Simulation summary

Q: What does DFT (PBEsol) give for ordered Sc₀.₅Al₀.₅N (C2/m) (under uniaxial strain of -2% in the [001] direction) (remark: without LO-TO splitting)?
A: The ω_max(Γ) is 727 cm-1.

Task: estimate the MACE-MPA-0 (machine-learned potential) result for AgF (silver fluoride) (Pm3̄m) (remark: without LO-TO splitting).
Answer: ω_max(Γ) 125 cm-1
When AgF (Fm-3m) is measured, the zone-centre TO phonon is 176 cm⁻¹ (low temperature).

Task: estimate the PET-OMAD-S (machine-learned potential) result for AuScSe₂ (gold scandium selenide) (P3m1) (under biaxial strain of -1.2% in the (112̄0) plane) (remark: without LO-TO splitting).
Answer: ω_max(Γ) 282 cm-1

Q: What does rigid-ion Morse (force field) give for ordered Mg₀.₅Zn₀.₅O (Pmc2₁) (under uniaxial strain of +1% in the [100] direction) (remark: without LO-TO splitting)?
A: The ω_max(Γ) is 639 cm-1.

Task: estimate the DFT (PBEsol) result for AlGa₃N₂P₂ (Cmm2) (under biaxial strain of +1.2% in the (001) plane) (remark: without LO-TO splitting).
Answer: ω_max(Γ) 537 cm-1

Q: What does DFT (PBEsol) give for a sheet of InGaSSe (remark: without LO-TO splitting)?
A: The ω_max(Γ) is 310 cm-1.

Q: What does PET-OMat-S (machine-learned potential) give for Co₃W₃Ge₂Si (P6̄2m) (remark: without LO-TO splitting)?
A: The ω_max(Γ) is 392 cm-1.

Q: What does DFT (LDA) give for SnPb₃Se₄ (tin lead selenide) (Pm3̄m) (remark: without LO-TO splitting)?
A: The ω_max(Γ) is 102 cm-1.

Task: estimate the DFT (LDA) result for RuSi₂ (ruthenium silicide) (Fm3̄m) (same cell size and shape as CoSi₂) (remark: without LO-TO splitting).
Answer: ω_max(Γ) 408 cm-1

Task: estimate the MACE-MPA-0 (machine-learned potential) result for Zn₅SnS₃Se₃ (P3m1) (remark: without LO-TO splitting).
Answer: ω_max(Γ) 322 cm-1

Task: estimate the MACE-MPA-0 (machine-learned potential) result for Cd₂InVO₆ (cadmium indium vanadium oxide) (C2/m) (remark: without LO-TO splitting).
Answer: ω_max(Γ) 716 cm-1

Q: What does DFT (LDA) give for intermetallic TiCo₂Al (P4/mmm) (under uniaxial strain of -0.8% in the [001] direction) (remark: without LO-TO splitting)?
A: The ω_max(Γ) is 420 cm-1.

Task: estimate the CHGNet 0.3.0 (machine-learned potential) result for AlAs (aluminum arsenide) (+1% equibiaxial strain in (001), other strain components zero) (remark: without LO-TO splitting).
Answer: ω_max(Γ) 237 cm-1
In the lab, unstrained AlAs (zinc blende, F-43m) shows a highest zone-centre phonon of 363 cm⁻¹ (Raman).

Task: estimate the MACE-MPA-0+D3(BJ) (machine-learned potential) result for 2H-WSe2 (P63/mmc) (-2.4% uniaxial strain along [0001]) (remark: without LO-TO splitting).
Answer: ω_max(Γ) 296 cm-1
In the lab, unstrained WSe2 (P63/mmc) shows a highest zone-centre phonon of 310 cm⁻¹ (resonant Raman scattering).

Task: estimate the DFT (PBEsol) result for Ba₂PCl (R3̄m) (under uniaxial strain of -1.6% in the [112̄0] direction) (remark: without LO-TO splitting).
Answer: ω_max(Γ) 226 cm-1

Task: estimate the optB88-vdW result for Cu2O (Pn-3m) (remark: without LO-TO splitting).
Answer: ω_max(Γ) 619 cm-1
When it is measured, the highest zone-centre phonon is 79 meV (Γ4- (Γ15-) mode).

Task: estimate the PBE+D3(BJ) result for MoSSe (P6̄m2) (under biaxial strain of +1.5% in the (0001) plane) (remark: without LO-TO splitting).
Answer: ω_max(Γ) 448 cm-1
Measurements on MoSSe (P3m1) find a highest zone-centre phonon of 442 cm⁻¹ (film, 1 layer, 10 K, Raman).

Q: What does GFN1-xTB (tight binding) give for InGa2As3 (I-4m2) (+1.2% biaxial strain in the (001) plane) (remark: without LO-TO splitting)?
A: The ω_max(Γ) is 231 cm-1.

Task: estimate the PET-MAD-S 1.6 (machine-learned potential) result for NbWCP (Pmma) (remark: without LO-TO splitting).
Answer: ω_max(Γ) 779 cm-1

Task: estimate the DFT (PBEsol) result for SnOSe (P2₁3) (remark: without LO-TO splitting).
Answer: ω_max(Γ) 453 cm-1

Task: estimate the PET-OMat-S (machine-learned potential) result for Ta₃MoO₆ (tantalum molybdenum oxide) (R3) (remark: without LO-TO splitting).
Answer: ω_max(Γ) 592 cm-1

Task: estimate the PET-OMat-S (machine-learned potential) result for NbNi2Zn (P4/mmm) (remark: without LO-TO splitting).
Answer: ω_max(Γ) 244 cm-1

Q: What does DFT (PBEsol) give for PrN (praseodymium nitride) (Fm3̄m) (under biaxial strain of -0.5% in the (001) plane) (remark: without LO-TO splitting)?
A: The ω_max(Γ) is 275 cm-1.

Q: What does rev-vdW-DF2 give for geikielite (TiMgO₃) (R3̄) (remark: without LO-TO splitting)?
A: The ω_max(Γ) is 686 cm-1.
In the lab, it shows a highest zone-centre phonon of 714 cm⁻¹ (powder, 293 K, Raman spectroscopy).

Q: What does PET-MAD-S 1.6+D3(BJ) (machine-learned potential) give for ordered Ge₂.₅Si₀.₅N₄ (F4̄3m) (remark: without LO-TO splitting)?
A: The ω_max(Γ) is 894 cm-1.

Task: estimate the PET-OMat-S (machine-learned potential) result for WNb₃O₈ (tungsten niobium oxide) (Pmmm) (remark: without LO-TO splitting).
Answer: ω_max(Γ) 682 cm-1

Task: estimate the PET-OMAD-S (machine-learned potential) result for CuPt-type In₀.₅Ga₀.₅As (-1.5% equibiaxial strain in (0001), other strain components zero) (remark: without LO-TO splitting).
Answer: ω_max(Γ) 248 cm-1

Task: estimate the PET-OMAD-S+D3(BJ) (machine-learned potential) result for BiSbSeTe₂ (R3m) (+1.5% equibiaxial strain in (0001), other strain components zero) (remark: without LO-TO splitting).
Answer: ω_max(Γ) 167 cm-1

Task: estimate the DFT (PBE) result for GaNbO₄ (gallium niobium oxide) (Cmmm) (remark: without LO-TO splitting).
Answer: ω_max(Γ) 772 cm-1

Q: What does PET-OMAD-S (machine-learned potential) give for Ga₂NAs (P4̄m2) (sheared by +1.12% between the [100] and [001] axes) (remark: without LO-TO splitting)?
A: The ω_max(Γ) is 471 cm-1.

Q: What does rigid-ion Morse (force field) give for Mg₂ZnO₃ (magnesium zinc oxide) (I4/mmm) ([100] axis strained by +1.6%, remaining dimensions unchanged) (remark: without LO-TO splitting)?
A: The ω_max(Γ) is 646 cm-1.

Q: What does BLYP give for diamond-cubic Ge (Fd-3m) (remark: without LO-TO splitting)?
A: The ω_max(Γ) is 264 cm-1.
In experiments on it, the highest zone-centre phonon is 301 cm⁻¹ (diamond type, Raman scattering).